Simulation summary

Q: What does SevenNet-l3i5 (machine-learned potential) give for Al4P3Sb (Amm2, no. 38)?
A: The G_Hill is 33.67 GPa, the E_Hill is 86.37 GPa, the Voigt-Reuss-Hill Poisson ratio ν_VRH is 0.283, the Vickers hardness predicted by an empirical model is 5.084 GPa, the isotropic aggregate VP is 6.160 km/s and the transverse acoustic velocity vT in polycrystalline form is 3.390 km/s.

Q: What does DFT-PBEsol give for Ba2ZrPbO6 (I4/m, no. 87) (biaxial ε∥ = -0.8%, (001) plane)?
A: The static relative permittivity is 29.

Q: What does DFT (r2SCAN) give for Sc5FeN6 (P-3m1, no. 164) (remark: doubtful: it includes the strain energy of another functional's geometry)?
A: The formation energy from the elements is -1.8 eV per atom.

Task: estimate the DFT-PBE result for Al5P2As2Sb (R3m, no. 160).
Answer: average electron effective mass 0.34 m_0

Task: estimate the DFT-PBE result for Li2TlPb (Fm-3m, no. 225).
Answer: theoretical density 8.064 g/cc, average nearest-neighbor distance 3.053 angstrom, cell parameter a 7.050 angstrom and mean bond length between the Tl site and its 8 nearest neighbours 3.053 angstrom

Q: What does DFT-PBEsol give for an atomically thin sheet of TaS2?
A: The N(E) within ~0.2 eV of EF is 0.730 states/eV per atom.

Task: estimate the DFT (r2SCAN) result for KScPb2S6 (Amm2, no. 38).
Answer: average electron effective mass 0.45 m_0

Task: estimate the PBE+D3(BJ) result for rhombohedral Bi2Se3 (R-3m).
Answer: theoretical density 7.705 g/cc, average nearest-neighbor distance 2.904 angstrom, cell parameter a 4.144 angstrom, cell length c 28.47 angstrom and mean bond length between the Bi site and its 6 nearest neighbours 2.966 angstrom
As measured, it has a density of 7500 kg/m³ and a = 4.14 Å.

Task: estimate the DFT-PBE result for wurtzite AlP (P63mc, no. 186).
Answer: theoretical density 2.307 g/cc, average nearest-neighbor distance 2.382 angstrom, cell parameter a 3.886 angstrom, cell length c 6.379 angstrom and mean bond length between the Al site and its 4 nearest neighbours 2.384 angstrom
Experiment gives AlP (cubic, F-43m) a density of 2.4 g/cm³ (300 K).

Q: What does DFT (LDA) give for MgV4O8 (F-43m)?
A: The total magnetic moment per atom is 0.4 μB per atom.

Q: What does PBE0 give for Sc2InAlN4 (I-4m2) (+1.6% biaxial strain in the (100) plane)?
A: The theoretical direct band gap is 3.557 eV.

Q: What does DFT (r2SCAN) give for Ru2Co2NiSi10 (R3m, no. 160) (biaxial ε∥ = +2%, (0001) plane)?
A: The cell parameter a is 3.849 angstrom, the cell length c is 48.44 angstrom, the theoretical density is 5.287 g/cc, the average nearest-neighbor distance is 2.340 angstrom, the d_min(Si–first shell) is 2.250 angstrom and the longest Si–X distance (X = first-shell neighbor) is 2.734 angstrom.

Q: What does DFT (r2SCAN) give for L10 NiFe (P4/mmm, no. 123) (at 5 GPa)?
A: The N(E) within ~0.2 eV of EF is 0.575 states/eV per atom, the average vF is 5.529 10⁵ m/s, the spin polarization ratio near the Fermi energy is -57.61 % and the largest local magnetic moment (spin contribution) is 3.073 Bohr magnetons.
Experimentally, NiFe (alloy, Fm-3m) at ambient pressure has an ordered moment of 2.6 μB (for Fe, neutron diffuse scattering).

Q: What does DFT-PBEsol give for PbSiGe2 (Cm)?
A: The N(E) within ~0.4 eV of EF is 0.171 states/eV per atom.

Task: estimate the DFT (LDA) result for Ni7Si4 (P-6m2) (+1% biaxial strain in the (0001) plane).
Answer: N(E) within ~0.4 eV of EF 0.476 states/eV per atom, strain energy Es 3.516 meV/atom and direction-averaged in-plane stress σip (positive for tension) 5.007 GPa

Task: estimate the DFT-PBEsol result for InGaAlN3 (P63mc).
Answer: lowest optical phonon frequency at Γ (imaginary shown as negative) 54.64 cm⁻¹

Q: What does DFT-PBEsol give for α-HGaO2 (Pnma)?
A: The lowest optical phonon frequency at Γ (imaginary shown as negative) is 107.5 cm⁻¹, the relative permittivity εr (electronic contribution, averaged over directions) is 3.789 and the n_avg (long-wavelength limit, mean over directions) is 1.946.
In experiments on it, the refractive index is 1.84 (orthorhombic, single value).

Q: What does DFT (LDA) give for SnPtTe4 (P-3m1)?
A: The N(E) within ~0.2 eV of EF is 0.482 states/eV per atom.

Q: What does DFT-PBE give for PdAg2 (Immm, no. 71) (at 9 GPa)?
A: The cell parameter a is 2.837 angstrom, the lattice parameter b is 3.951 angstrom, the cell length c is 8.451 angstrom, the theoretical density is 11.29 g/cc, the average nearest-neighbor distance is 2.799 angstrom and the d_min(Ag–first shell) is 2.796 angstrom.

Q: What does DFT (LDA) give for TlInS3 (R3m, no. 160) (remark: without LO-TO splitting)?
A: The highest Γ-point phonon frequency is 270 cm⁻¹.

Q: What does EAM (force field) give for TaCuAl10 (R-3, no. 148) (remark: without LO-TO splitting)?
A: The highest Γ-point phonon frequency is 294 cm⁻¹.

Task: estimate the DFT-PBE result for WReS2Te2 (P-6m2) (remark: doubtful: it includes the strain energy of another functional's geometry).
Answer: formation energy from the elements -0.1 eV per atom

Task: estimate the SevenNet-l3i5 (machine-learned potential) result for LiSrGaP2 (I-4m2, no. 119) (under uniaxial strain of +2% in the [110] direction).
Answer: lowest optical phonon frequency at Γ (imaginary shown as negative) 30.72 cm⁻¹

Task: estimate the rigid-ion Morse (force field) result for MgZnGeO4 (I212121).
Answer: lowest optical phonon frequency at Γ (imaginary shown as negative) 105.9 cm⁻¹

Q: What does WC give for AsCuS2 (P3m1, no. 156)?
A: The theoretical band gap is 0.5 eV.

Task: estimate the DFT-PBEsol result for RbNbN2 (R-3m) (remark: doubtful: it includes the strain energy of another functional's geometry).
Answer: formation energy from the elements -0.7 eV per atom

Q: What does DFT-PBE give for an atomically thin sheet of TiVSe2Te2 (biaxial strain ε∥ = +1%)?
A: The theoretical band gap is 0.0 eV.

Q: What does HSE06@PBE give for ZrGeSi2O8 (Pm, no. 6)?
A: The theoretical direct band gap is 3.467 eV.

Q: What does DFT-PBEsol give for sinoite (Si2N2O) (biaxial ε∥ = +3%, (001) plane)?
A: The average volume per atom is 13 Å3/atom.
Measurements on unstrained Si2N2O (Cmc21) find a volume of 11.76 Å³/atom (diffraction).

Task: estimate the DFT-PBE result for hexagonal diamond Si.
Answer: average volume per atom 21 Å3/atom
As measured, Si (Fd-3m) has a volume of 20.02 Å³/atom (300 K, diffraction).

Q: What does DFT-PBE give for Hf2ZrSnO8 (Pmm2, no. 25) (remark: doubtful)?
A: The hole conductivity effective mass (directional harmonic mean) is 1.494 m_0.

Q: What does rigid-ion Morse (force field) give for MgZnO2 (R-3m, no. 166) (-2.4% uniaxial deformation along [1-100], cell otherwise fixed)?
A: The strain energy Es is 5.710 meV/atom and the applied uniaxial stress (σ > 0 for tension) is -8.428 GPa.